Computed values

Q: What does HSE06+D3 give for Cd1 Cu2 S1 Sn1 Te3 [Cm, no. 8]?
A: The computed least direct gap is 0.90 eV, the computed band gap with spin-orbit coupling is 0.75 eV, the density is 6.04 g/cm³ and the energy above competing phases is 17 meV/atom.

Q: What does r2SCAN give for CaPrNi2O6 (calcium praseodymium nickel oxide) [Pmn2_1, no. 31]?
A: The formation energy is -2.1 eV per atom.

Q: What does r2SCAN give for the (0001) surface of TlPt2S3 [P-3m1]?
A: The surface energy is 0.1 J/m².

Task: estimate the r2SCAN result for a (112) slab of orthorhombic YNiO3.
Answer: surface energy 1.5 J/m²

Q: What does HSE06+D3 give for chalcopyrite AgGaS2 [I-42d, no. 122]?
A: The computed least direct gap is 2.36 eV, the computed band gap with spin-orbit coupling is 2.35 eV, the density is 4.81 g/cm³ and the energy above competing phases is -72 meV/atom.
In experiments on it, the band gap is 2.55 eV (chalcopyrite), the band gap is 2.65 eV and the density is 4.72 g/cm³ (chalcopyrite, X-ray).

Task: estimate the r2SCAN+rVV10 result for L10 MnPd [P4/mmm].
Answer: density 9.22 g/cm³, energy above competing phases -80 meV/atom, cohesive energy 4.49 eV/atom and states at Fermi level 0.11 per eV per atom

Task: estimate the an optimally tuned hybrid (PBE-based, with a spin-orbit correction) result for alpha-As2Se3.
Answer: computed excess of the least direct gap over the band gap, by the optimally tuned hybrid 0.28 eV

Q: What does r2SCAN give for the (001) surface of CoZnGa [P4/nmm]?
A: The work function is 3.6 eV.

Task: estimate the r2SCAN+rVV10 result for a (110) slab of Al2 Si1 Te1 [I-42d, no. 122].
Answer: surface energy 0.8 J/m²

Task: estimate the r2SCAN result for a (130) slab of Ti4N (titanium nitride) [Cmmm, no. 65].
Answer: work function 3.8 eV

Task: estimate the AFQMC on cohesion (against r2SCAN+rVV10) result for defect chalcopyrite ZnIn2Se4.
Answer: correction by AFQMC to the cohesive energy -0.10 eV per atom

Q: What does r2SCAN give for face-centered cubic Ba?
A: The net magnetic moment is 0.0 μB per atom.